Simulation summary

When Cs₂MgGeCl₆ (space group Fm3̄m) is calculated with WC, the E_f is -1.9 eV atom⁻¹. When MgZn₂O₃ (space group I4̄m2) (pressurized to 6 GPa) is calculated with hybrid DFT (HSE06), the calculated direct gap E_g,dir is 3.162 eV. Experiment gives MgZn2O3 (alloy, P63mc) a band gap of 3.99 eV (film, optical transmission). We ran DFT (r2SCAN) on TaNbCu₃Al₃ (space group P4mm) and found that its average DOS within approximately ±0.2 eV of the Fermi level is 0.489 states/eV per atom. When ordered Cs₀.₅Rb₀.₅O (space group Imm2) is calculated with hybrid DFT (HSE06), the lattice parameter a is 4.277 angstrom, the length of lattice vector b is 6.303 angstrom, the c-axis lattice parameter is 7.345 angstrom, the density is 4.199 g/cc and the average nearest-neighbor distance is 2.186 angstrom. We ran AM05 on Mg3Se2Te (space group Imm2) and found that its frequency of the lowest Γ-point optical mode (negative values denote imaginary frequencies) is 58.37 cm-1. When Cd₄Zn₃S₆Se (space group R3m) is calculated with DFT-PBEsol, the electron effective mass m* is 0.12 m_0. When ScPt8 (space group I4/mmm) is calculated with SevenNet-0 (machine-learned potential), the bulk modulus B_0 is 207 GPa. We ran DFT (r2SCAN) on FrCsPtH2 (space group Cmcm) and found that its static ε_r is 10. We ran rVV10 on rhombohedral MoS₂ (under +1.2% shear between [11̄00] and [0001]) and found that its strain energy per atom is 0.130 meV atom⁻¹ and its shearing stress (τ) is 0.193 GPa. We ran DFT (r2SCAN) on Ga₄CO₄ (space group I4̄) (+0.5% axial strain in the [110] direction) (remark: without LO-TO splitting) and found that its maximum zone-center phonon frequency (no LO-TO splitting) is 774 cm-1. We ran DFT-PBEsol on Sc₂InYN₄ (space group P2/m) and found that its E_f is -1.4 eV atom⁻¹. We ran LAK on GaAl₃Sb₃As (space group R3m) and found that its average volume per atom is 29 Å3/atom. We ran hybrid DFT (HSE06) on Ti₃RuCN₃ (space group P4mm) (remark: without LO-TO splitting) and found that its maximum zone-center phonon frequency (no LO-TO splitting) is 772 cm-1. When ZrSnPtS₄Se₂ (space group Cm) is calculated with SCAN (remark: doubtful: it includes the strain energy of another functional's geometry), the formation energy referenced to the Cm phases of ZrSn₂S₄Se₂ and ZrPt₂S₄Se₂ is 9.020 meV atom⁻¹. We ran PET-MAD-S 1.6 (machine-learned potential) on Sr₂PdH₄ (space group I4/mmm) and found that its Voigt–Reuss–Hill shear modulus is 21.31 GPa, its E_VRH is 53.83 GPa, its elastic stiffness coefficient c11 is 84.88 GPa, its elastic stiffness coefficient c12 is 10.79 GPa, its elastic stiffness coefficient c13 is 19.01 GPa and its elastic stiffness coefficient c33 is 73.33 GPa. When La₃Zn₂Ga (space group P4/mmm) ((100) plane strained biaxially by -1.5%) is calculated with BLYP, the average DOS within approximately ±0.2 eV of the Fermi level is 1.156 states/eV per atom, the strain energy per atom is 2.549 meV atom⁻¹ and the average in-plane stress (tensile positive) is -0.929 GPa.